Computed values

r2SCAN meta-GGA gives hexagonal Ti4C2SbSe (space group P-6m2) a mean atomic volume of 14 Å3/atom.
r2SCAN meta-GGA gives tetragonal Ba8Pd5Pt (space group I-4) a mean atomic volume of 33 Å3/atom.
r2SCAN meta-GGA gives orthorhombic WFeB (space group Pnma) a mean atomic volume of 10 Å3/atom.
r²SCAN+U predicts that rhombohedral Na2CaVCl6 (space group R3) has a mean atomic volume of 24 Å3/atom.
r²SCAN+U predicts that Sr3Mn2TiO9 (space group P-3m1) has a mean atomic volume of 11 Å3/atom.
r2SCAN meta-GGA gives orthorhombic SrLaAg10 (space group Pmmm) a mean atomic volume of 21 Å3/atom.
r2SCAN meta-GGA gives Hf2Ni3AuAl2 (space group P3m1) a mean atomic volume of 15 Å3/atom.
r²SCAN+rVV10 gives monoclinic Tl3Bi2SbSe6 (space group C2/m) a mean atomic volume of 29 Å3/atom.
r²SCAN+rVV10 predicts that AsIF3 (space group Pc) has a mean atomic volume of 21 Å3/atom.
r2SCAN meta-GGA predicts that V3Ru4Ga (space group Pmmm) has a mean atomic volume of 13 Å3/atom.
r²SCAN+rVV10 gives orthorhombic CeTbAgS4 (space group Imma) a mean atomic volume of 25 Å3/atom.
r²SCAN+U+rVV10 gives tetragonal MnOCl3 (space group P42/mnm) a mean atomic volume of 20 Å3/atom.
Experiment gives C6H10N4O4 (P-1) a volume of 9.47 Å³/atom (150 K, diffraction). r²SCAN+rVV10 predicts that C6H10N4O4 (space group P-1) has a mean atomic volume of 9 Å3/atom.
r2SCAN meta-GGA gives monoclinic Ca2PtP2 (space group C2/m) a mean atomic volume of 21 Å3/atom.
r²SCAN+rVV10 predicts that rhombohedral Gd2PtBr2 (space group R-3m) has a mean atomic volume of 28 Å3/atom.
r2SCAN meta-GGA predicts that orthorhombic LiTmO2 (space group Pnma) has a mean atomic volume of 12 Å3/atom.